Computed values

Compound & Symmetry & measured & Theory & Unit cell dimension a [Å] & Unit-cell parameter b [Å] & Unit cell dimension c [Å] \\
\hline
beta-CdTeO3 & Pnma & a = 7.458, b = 14.522, c = 11.046 Å (293 K, diffraction, on the paper's own axes) & DFT (PBEsol) & 7.384 & 14.447 & 11.030 \\